Calculated properties

Sc₃VO₄Br₄ (space group Fmm2) by rVV10 (remark: doubtful) -> electron effective mass m* 4.10 m_0
Hf₂Nb₂C₃N (space group Pmmm) by r2SCAN+SOC -> N(E) within ~0.2 eV of EF 0.226 states/eV per atom
ZnIn₂TiO₆ (space group R3), [0001] axis strained uniaxially by -4.5% by r2SCAN (remark: without LO-TO splitting) -> highest optical phonon frequency at Γ 686 cm-1
InGa₂AlO₆ (space group P1) by r2SCAN+D3(BJ) (remark: doubtful) -> directionally averaged hole effective mass (harmonic mean) 2.430 m_0
Cu₃Si (space group Pm3̄m) by MACE-MPA-0 (machine-learned potential) -> average volume per atom 12.0 Å³ per atom
SrTe (space group P6₃/mmc), at 3 GPa by r2SCAN -> average volume per atom 35.4 Å³ per atom
TaTi₃Si₄ (space group Pm) by r2SCAN+SOC -> average volume per atom 14.8 Å³ per atom
Sc2S (space group P-3m1) by MS-PBEl -> N(E) within ~0.2 eV of EF 1.050 states/eV per atom, average electron speed at the Fermi level 2.347 10⁵ m/s
Cr₃MnGa₂ (space group P4mm) by HSE03 -> elastic stiffness constant C33 296.6 GPa, elastic stiffness constant C44 131.1 GPa, Poisson's ratio νH in the Hill approximation 0.253, polycrystalline longitudinal sound velocity 6.871 km s⁻¹, polycrystalline transverse sound velocity 3.951 km s⁻¹, Debye temperature ΘD from the average sound velocity 571.0 K
Mg3BeSTe3 (space group R3m) by HSE06 -> lowest zone-centre optic mode frequency (negative when imaginary) 64.57 cm-1
Cu₂HgPbS₂Te₂ (space group Fmm2) by WC -> N(E) within ~0.2 eV of EF 0.401 states/eV per atom
CaGaAlSe2S2 (space group P21) by r2SCAN (remark: without LO-TO splitting) -> highest optical phonon frequency at Γ 446 cm-1
Ca₂Ge (space group Fm3̄m), (001) biaxial strain, ε = +1.5% by PBEsol -> average volume per atom 30.7 Å³ per atom [experiment: unstrained Ca2Ge (P63mc): volume 31.39 Å³/atom (diffraction)]
Mg3Zn3S2Se4 (space group Cm), +2% uniaxial strain along [010] by PBEsol (remark: without LO-TO splitting) -> highest optical phonon frequency at Γ 338 cm-1
Cu2HgSnTe4 (space group I-42m), +2.25% biaxial strain in the (001) plane, other dimensions held by r2SCAN -> lowest zone-centre optic mode frequency (negative when imaginary) 37.64 cm-1
Rb2TaNbO6 (space group Amm2) by PBEsol (remark: doubtful) -> directionally averaged hole effective mass (harmonic mean) 1.463 m_0
SrLaCu₂P₂ (space group P3̄m1), using the SrLaPt₂P₂ cell parameters by LDA -> calculated band gap Eg 0.00 eV
Pt₂CuAl (space group P4/mmm) by HSE06 -> average volume per atom 13.8 Å³ per atom
ZrMoN (space group P4/nmm), at 4 GPa by HSE06 -> calculated band gap Eg 0.00 eV
CrB₂ (space group R3̄m) by vdW-DF-cx -> N(E) within ~0.2 eV of EF 0.412 states/eV per atom
Pb4Cd2Se3Te3 (space group Cm) by SevenNet-l3i5 (machine-learned potential) -> lowest zone-centre optic mode frequency (negative when imaginary) 13.85 cm-1
CaAl₂Te₂Se₂ (space group Pnc2) by PBEsol (remark: without LO-TO splitting) -> highest optical phonon frequency at Γ 403 cm-1
Li2PdF3Cl (space group Amm2) by HSE06 -> enthalpy of formation -2.01 eV atom⁻¹
Ba₂SnGeO₆ (space group P2₁) by GW (G0W0@r2SCAN) -> calculated direct band gap 5.005 eV